crystal & symmetry & functional & volume per atom [Å^3/atom] & experiment \\
\hline
rhombohedral AlO₃Sc & R3̄ & rigid-ion Morse (force field) & 10.0 & AlO3Sc (Pnma): volume = 9.30 Å³/atom (293 K, diffraction) \\
InGa2P2As & Imm2 & PET-MAD-S 1.6 (machine-learned potential) & 22.8 & - \\
orthorhombic ordered In₀.₅Al₀.₅N & Pmc2₁ & DFT (PBE) & 13.1 & - \\
galena (PbS) & - & DFT (r2SCAN) & 26.7 & volume = 25.86 Å³/atom (120 K, diffraction) \\
Ga5P4As & Cm & PET-MAD-S 1.6 (machine-learned potential) & 20.7 & - \\
SrCu2As2 & I4/mmm & SevenNet-0 (machine-learned potential) & 19.4 & - \\
perovskite BaO₃Sn & - & revPBE & 15.2 & volume = 13.87 Å³/atom (diffraction) \\
rhombohedral Fe₂O₃ & R3̄c & rigid-ion Morse (force field) & 9.5 & Fe2O3 (C2/c): volume = 10.07 Å³/atom (293 K, diffraction) \\
BaCdO2 & P4/mmm & PBE+D3(BJ) & 18.1 & BaCdO2 (Pnma): volume = 16.86 Å³/atom (diffraction) \\
pyrite-type PdSe₂ & - & DFT (PBE) & 20.5 & PdSe2 (Pbca): volume = 21.20 Å³/atom (diffraction) \\
monoclinic AsK₄PZn & Cm & PET-OMat-S (machine-learned potential) & 36.2 & - \\
3R-MoTe₂ & - & rev-vdW-DF2 & 25.5 & MoTe2 (P63/mmc): volume = 24.96 Å³/atom (diffraction) \\
tetragonal Co₆TaTi & P4/mmm & PET-OMat-S (machine-learned potential) & 11.7 & - \\
orthorhombic Co₂NiPt & Cmmm & SevenNet-0 (machine-learned potential) & 12.2 & - \\
cubic LiPd₂Sn & Fm3̄m & PET-OMAD-S (machine-learned potential) & 15.2 & volume = 15.36 Å³/atom (diffraction) \\
tetragonal HLiO & P4/nmm & DFT (LDA) & 8.2 & volume = 9.08 Å³/atom (diffraction) \\
monoclinic ordered Mg₀.₅Zn₀.₅O & Pm & MACE-MPA-0 (machine-learned potential) & 9.9 & - \\
monoclinic ordered Ta₁.₅Nb₀.₅O₅ & Pm & DFT (r2SCAN) & 17.3 & - \\
orthorhombic ordered Hf₀.₅Ti₀.₅O₂ & Pmmm & DFT (PBEsol) & 11.4 & - \\
L12 AlCu₃ & Pm3̄m & PET-OMat-S (machine-learned potential) & 12.4 & - \\
trigonal C₂SiW & P3m1 & PET-OMat-S (machine-learned potential) & 11.7 & - \\
O₂V(R) & - & WC & 9.7 & volume = 9.77 Å³/atom (diffraction) \\
tetragonal BO₄Sb & I4₁/amd & MACE-MPA-0 (machine-learned potential) & 9.3 & - \\
tetragonal ordered Zr₀.₂₅Ti₀.₇₅N & P4/mmm & MACE-MPA-0 (machine-learned potential) & 10.4 & - \\
orthorhombic Ba₃O₉SnTiZr & Amm2 & DFT (PBE) & 14.2 & - \\
CsK3Ag4O4 & Imm2 & DFT (LDA) & 21.8 & - \\
spinel Ni₂O₄Zn & - & SevenNet-0 (machine-learned potential) & 10.3 & - \\
orthorhombic CaCl2 & Pnnm & DFT (LDA) & 25.8 & volume = 28.09 Å³/atom (diffraction) \\
antifluorite Mg2Ge & Fm-3m & MACE-MPA-0 (machine-learned potential) & 21.7 & - \\
monoclinic Pb₆SSe₃Te₂ & Cm & DFT (r2SCAN) & 32.2 & - \\
cubic HgLi₈Na₄Pb₃ & Pm3̄m & DFT (r2SCAN) & 21.1 & - \\
triclinic GeO₇ScSiY & P1 & DFT (r2SCAN) & 12.6 & - \\